Simulation summary

MoPAs in Cm, neutral antisite Mo on the As sublattice (MoAs) (6-fold site), 36-atom cell, from the pure elements by GGA-PBEsol -> ΔE_f 2.0 eV
(100)-oriented α-LiFeO2-type InLiO2 surface, 8.7 Å film by PBE+rVV10L -> theoretical VBM–CBM gap 1.9 eV [lab value: bulk InLiO2 (tetragonal, I41/amd): band gap = 4.0 eV (powder, UV-vis diffuse reflectance)]
Ga2AlIn3P3As3 in P31m, neutral antisite In on the P sublattice (InP), 36-atom cell, from the pure elements by PET-OMat-S+D3(BJ) (machine-learned potential) -> ΔE_f 2.3 eV
(001)-oriented rutile ZnF2 surface, 4.7 Å film by GGA-PBEsol -> electron affinity χ 3.9 eV
FeB-type TiSi in Pnma, neutral Si vacancy, 32-atom cell, Si-rich by r²SCAN -> ΔE_f 2.9 eV
(11-20)-oriented RuMo surface in P-6m2, 4.1 Å film by revPBE -> density of electronic states g(E) within roughly 0.2 eV on either side of the Fermi level 1.305 states/eV per atom
ordered Sn0.25Si0.25Ge0.5 in R3m, under +3% of biaxial strain in the (0001) plane ({111} on the underlying cubic axes) by GGA-PBEsol -> density of electronic states g(E) within roughly 0.4 eV on either side of the Fermi level 0.102 states/eV per atom
(111)-oriented Cu2O surface in Pn-3m, 12.2 Å film by PBEsol+U (remark: doubtful: it includes the strain energy of another functional's geometry) -> surface formation energy 0.9 J m-2